First-principles data

According to r²SCAN+U, BaFe₂TiO₆ in R3̄m has an enthalpy of formation of -2.29 eV per atom. At the r²SCAN level, NiGa in P2₁3 shows an enthalpy of formation of -0.40 eV per atom. Experiment gives NiGa (Pm-3m) a formation enthalpy of -89.7 kJ/mol (give or take 0.02, by high-temperature direct synthesis calorimetry). At the r²SCAN+U+rVV10 level, CoSn2O6 in P1 shows an enthalpy of formation of -1.55 eV per atom. According to r²SCAN, NiBTe₃ in R3̄ has an enthalpy of formation of -0.07 eV per atom. According to r²SCAN, Li4CaSeI4 in P3m1 has an enthalpy of formation of -1.54 eV per atom. According to r²SCAN+rVV10, Pd2O(SO4) in P-1 has an enthalpy of formation of -0.92 eV per atom. At the r²SCAN+rVV10 level, MgNiGe₃As₄ in P1̄ shows an enthalpy of formation of -0.20 eV per atom. According to r²SCAN+rVV10, Ni₃GeS₅ in P2₁/m has an enthalpy of formation of -0.47 eV per atom. According to r²SCAN+rVV10, Ga₂RuOS₂ in P2₁/c has an enthalpy of formation of -0.84 eV per atom. According to GGA-PBEsol, Nb₈Mn₁₂Be₃Zn in P2/m has an enthalpy of formation of -0.16 eV per atom. At the r²SCAN+rVV10 level, Sc₂SbTe₃ in P2₁/m shows an enthalpy of formation of -1.18 eV per atom. At the GGA-PBEsol level, Co₃Ni₃C in P3̄m1 shows an enthalpy of formation of 0.08 eV per atom. At the r²SCAN+rVV10 level, Au₂SbO₃ in P2₁/c shows an enthalpy of formation of -0.84 eV per atom. According to r²SCAN, Ca₂SnS₄ in P2₁/m has an enthalpy of formation of -1.38 eV per atom. According to r²SCAN, Y2ScO3N in R3m has an enthalpy of formation of -3.27 eV per atom. At the r²SCAN level, CaAg₂S₂ in I4₁/amd shows an enthalpy of formation of -1.01 eV per atom.